Simulation summary

- InGa3GeO8 in P1, No. 1, neutral O interstitial (O_i), periodic cell with 26 atoms: HSE06@PBE computed largest Eg near the Fermi energy 3.271 eV, computed energy gap between occupied and unoccupied states 3.271 eV
- α-quartz BeF2 in P3121, O substituting for F, 16.7% O: PBE0@PBE computed largest Eg near the Fermi energy 5.134 eV, computed energy gap between occupied and unoccupied states 4.584 eV, M_tot per cell 1 Bohr magnetons, largest local spin magnetic moment μ_spin 0.516 Bohr magnetons
- InAlN2 in R-3m, No. 166, neutral In on the Al site (InAl), periodic cell with 28 atoms: HSE06@PBE computed largest Eg near the Fermi energy 2.954 eV, computed energy gap between occupied and unoccupied states 2.954 eV; vs experiment: Al0.5In0.5N (alloy, wurtzite, P63mc): optical gap 2.56 eV (film, sputtered on sapphire, degenerate n-type 10^20-10^21 cm-3, Burstein-Moss shifted)
- Al3InP4 in P-43m, No. 215, neutral P interstitial (P_i), periodic cell with 32 atoms: DFT (PBE) (remark: doubtful: the moment doesn't fit the electron count, so bands are partly filled on this k-mesh) computed largest Eg near the Fermi energy 1.003 eV, computed energy gap between occupied and unoccupied states 0.000 eV
- InGa2Al3N6 in P3m1, No. 156: HSE06@PBE computed largest Eg near the Fermi energy 2.190 eV, computed energy gap between occupied and unoccupied states 2.190 eV
- rutile GeO2 in P42/mnm, neutral O vacancy, 24-atom cell: HSE06@PBE computed largest Eg near the Fermi energy 2.167 eV, computed energy gap between occupied and unoccupied states 2.167 eV; vs experiment: undoped GeO2 (rutile, P42/mnm): band gap 4.6 eV (single crystal, spectroscopic ellipsometry)
- tungsten(IV) sulfide, neutral S on the W site (SW) in a sheet, periodic cell with 36 atoms: hybrid DFT (HSE06) (remark: doubtful) computed largest Eg near the Fermi energy 0.868 eV
- HfTiS3Se in P3m1, No. 156: hybrid DFT (HSE06) computed largest Eg near the Fermi energy 0.341 eV, computed energy gap between occupied and unoccupied states 0.341 eV
- indium(II) telluride, substitutional Pb on the In site (PbIn) in a sheet, 12.5% Pb-doped: DFT (PBE) computed largest Eg near the Fermi energy 0.524 eV, computed energy gap between occupied and unoccupied states 0.000 eV
- LiSnCl3 in R3c, Mg substituting for Li, 1 in 6: HSE06@PBE computed largest Eg near the Fermi energy 2.651 eV, computed energy gap between occupied and unoccupied states 1.291 eV, M_tot per cell 1 Bohr magnetons, largest local spin magnetic moment μ_spin 0.245 Bohr magnetons
- In2Al5PAs6 in P1, No. 1, neutral P on the Al site (PAl) (site 1 of 5), periodic cell with 28 atoms: DFT (PBE) computed largest Eg near the Fermi energy 0.247 eV, computed energy gap between occupied and unoccupied states 0.225 eV
- WMoSe2S2 in P-6m2, neutral W-on-Se antisite, 24-atom cell: hybrid DFT (HSE06) (remark: doubtful: the k-mesh, or the interpolation on it, may be too coarse) computed largest Eg near the Fermi energy 0.702 eV, computed energy gap between occupied and unoccupied states 0.000 eV, M_tot per cell 0.500 Bohr magnetons, largest local spin magnetic moment μ_spin 0.605 Bohr magnetons; vs experiment: WMoSe2S2 (alloy, P63/mmc): optical gap 1.74 eV (nanostructure, UV-Vis absorbance)
- ScAlN2 in Cm, No. 8, substitutional Sr on the Sc site (SrSc) (site 2 of 3), 16.7% Sr-doped: DFT (PBE) computed largest Eg near the Fermi energy 2.627 eV, computed energy gap between occupied and unoccupied states 0.000 eV
- W3S4Se2 in P3m1, No. 156: DFT (PBEsol) computed largest Eg near the Fermi energy 0.667 eV, computed energy gap between occupied and unoccupied states 0.667 eV
- Cs2FI in P4/mbm, No. 127, substitutional Se on the I site (SeI), 1/8 substitution: HSE06@PBE computed largest Eg near the Fermi energy 2.188 eV, computed energy gap between occupied and unoccupied states 1.723 eV, M_tot per cell 1 Bohr magnetons, largest local spin magnetic moment μ_spin 0.330 Bohr magnetons
- In4P3As in Amm2: PBE+D3(BJ) computed largest Eg near the Fermi energy 0.230 eV, computed energy gap between occupied and unoccupied states 0.230 eV
- ZrSn2S4Se2 in P3m1, neutral S-on-Se antisite (next to 3 Sn), 36-atom cell: PBE+D3(BJ) computed largest Eg near the Fermi energy 0.512 eV, computed energy gap between occupied and unoccupied states 0.512 eV
- α-cadmium(II) sulfate, neutral S on the Cd site (SCd), periodic cell with 24 atoms: PBE+D3(BJ) computed largest Eg near the Fermi energy 1.145 eV, computed energy gap between occupied and unoccupied states 0.470 eV
- Al4P3As in R3m, No. 160: hybrid DFT (HSE06) computed largest Eg near the Fermi energy 2.033 eV, computed energy gap between occupied and unoccupied states 2.033 eV
- Mg2Zn3O5 in R3m, No. 160: r2SCAN+rVV10 computed largest Eg near the Fermi energy 1.664 eV, computed energy gap between occupied and unoccupied states 1.664 eV; vs experiment: Zn0.6Mg0.4O (alloy, wurtzite, P63mc): optical gap 4.35 eV (film, 298 K, direct-gap plot, excitonic edge, barrier layer, optical transmittance)
- Hf3ZrO8 in I-42m, No. 121, neutral O vacancy defect (VO) (next to 1 Hf and 1 Zr), periodic cell with 24 atoms: HSE06@PBE computed largest Eg near the Fermi energy 3.486 eV, computed energy gap between occupied and unoccupied states 2.109 eV
- SbSI in Pnma, Te substituting for I, 12.5% Te: HSEsol computed largest Eg near the Fermi energy 0.966 eV, computed energy gap between occupied and unoccupied states 0.556 eV, M_tot per cell 1 Bohr magnetons, largest local spin magnetic moment μ_spin 0.440 Bohr magnetons; vs experiment: undoped SbSI (paraelectric, Pnma): optical gap 1.95 eV (300 K, optical absorption edge)
- SrPb2Ti3O9 in P4mm, No. 99: hybrid DFT (HSE06) computed largest Eg near the Fermi energy 3.040 eV, computed energy gap between occupied and unoccupied states 3.040 eV
- cesium sodium yttrium fluoride in Fm-3m, No. 225, substitutional S on the F site (SF), 8.33% S-doped: HSE06@PBE computed largest Eg near the Fermi energy 3.543 eV, computed energy gap between occupied and unoccupied states 1.871 eV, M_tot per cell 1 Bohr magnetons, largest local spin magnetic moment μ_spin 0.449 Bohr magnetons